First-principles data

[DFT-PBEsol] rhombohedral AuAgI₂ [R3m, No. 160]: elastic constant C33 = 51.51 GPa, elastic constant C44 = 5.45 GPa, Poisson's ratio (Hill average) = 0.420, longitudinal speed of sound in a polycrystal = 2.635 km/s, transverse speed of sound in a polycrystal = 0.980 km/s, elastic Debye temperature = 102.8 K
[DFT-PBEsol] trigonal Sn₂Si₄C₃Ge₃ [P3m1, No. 156]: density of states within about 0.4 eV of the Fermi level = 0.220 states/eV per atom
[PET-OMAD-S (machine-learned potential)] rock-salt HfN: shear modulus (Hill average) = 160.8 GPa, Young's modulus (Hill average) = 401.1 GPa, elastic constant C11 = 584.8 GPa, elastic constant C12 = 104.2 GPa, elastic constant C44 = 122.2 GPa, Poisson's ratio (Hill average) = 0.247 [lab value: shear modulus = 202 GPa (cubic), Young's modulus = 498 GPa (rock salt, orientation average from single-crystal elastic constants), C11 = 679 GPa (rock salt), C12 = 119 GPa (rock salt), C44 = 150 GPa (295 K, neutron scattering), Poisson's ratio = 0.28 (sound velocity)]
[DFT-r2SCAN] monoclinic Ti₅SnC₆ [C2/m, No. 12], cell parameters taken from Ti₅SnN₆: density of states within about 0.4 eV of the Fermi level = 0.168 states/eV per atom
[DFT-PBEsol] hexagonal VSiC₂ [P6₃mc, No. 186]: density of states within about 0.2 eV of the Fermi level = 0.493 states/eV per atom
[PET-OMat-S (machine-learned potential)] CaSnPbCl6 [P312], +2.4% biaxial strain in the (0001) plane: volume = 31.3 Å³ per atom
[vdW-DF-C09] NbPtS₄, free-standing 2D crystal, strained +1.2% along both in-plane axes (remark: doubtful: the average over energy may be far from the value at the Fermi level itself, and can even change the other way): density of states within about 0.2 eV of the Fermi level = 0.583 states/eV per atom
[DFT-PBEsol] cubic ordered Cd₀.₅Zn₀.₅Sc₂O₄ [F4̄3m, No. 216], cell parameters taken from CdZnIn₄O₈: mean electron mass = 0.35 electron masses
[GFN1-xTB (tight binding)] B3 AlAs: shear modulus (Hill average) = 27.50 GPa, Young's modulus (Hill average) = 72.47 GPa, energy relative to the P63/mmc structure = 40.77 meV/atom [lab value: shear modulus = 44 GPa, Young's modulus = 116 GPa]
[r2SCAN+D3(BJ)] hexagonal PCl₃ [P6₃, No. 173]: energy of formation = -0.84 eV per atom
[SevenNet-0 (machine-learned potential)] Ba2Si3Ge [C2221]: energy of formation = -0.43 eV per atom
[DFT-PBEsol] trigonal ordered Al₀.₅In₀.₅GaO₃ [P3̄m1, No. 164]: mean electron mass = 0.24 electron masses